| Formula | Symmetry | measured | Functional | Volume [Å³/atom] |
|---|---|---|---|---|
| zircon-type YCrO4 | - | volume = 13.17 Å³/atom (diffraction) | optB86b-vdW | 13.2 |
| wurtzite-stannite Cu2ZnSiS4 | - | volume = 18.26 Å³/atom (296 K, diffraction) | r2SCAN0 | 18.1 |
| B1 SrS | - | volume = 27.27 Å³/atom (diffraction) | BEEF-vdW | 28.2 |
| L21 Ni2VGa | - | volume = 12.23 Å³/atom (diffraction) | rev-vdW-DF2 | 12.0 |
| ThSi | Pnma | volume = 24.08 Å³/atom (diffraction) | r2SCAN0 | 24.3 |
| Pd2Ga | Pnma, orthorhombic | volume = 14.54 Å³/atom (diffraction) | vdW-DF2 | 16.9 |
| Fe4O5 | Cmcm | volume = 9.94 Å³/atom (diffraction) | r2SCAN+D4 | 9.8 |
| B2 ScCu | Pm-3m, cubic | volume = 17.26 Å³/atom (diffraction) | MACE-MPA-0 (a learned potential that was trained on PBE), at its own relaxed structure and not DFT's | 17.3 |
| NiNb2O6 | Pbcn | volume = 11.09 Å³/atom (diffraction) | GGA-PBEsol | 10.9 |
| ScCo2 | Fd-3m | volume = 13.63 Å³/atom (diffraction) | PBE+D3 | 13.1 |
| pseudobrookite-type MgTi2O5 | - | volume = 11.37 Å³/atom (diffraction) | r2SCAN, at 300 K with vibrations | 11.5 |
| AlN | F-43m, cubic | AlN (P63mc): volume = 10.43 Å³/atom (diffraction) | PBE0 | 10.4 |
| eskolaite (Cr2O3) | - | volume = 9.65 Å³/atom (diffraction) | vdW-DF3-opt2 | 9.5 |
| cubic perovskite KMgF3 | - | volume = 12.70 Å³/atom (diffraction) | r2SCAN0 | 12.4 |
| Ce15B8N25 | R-3c, rhombohedral | volume = 13.38 Å³/atom (diffraction) | RPBE | 12.9 |
| tetragonal Mn2B | I4/mcm | volume = 9.29 Å³/atom (diffraction) | rVV10 | 8.9 |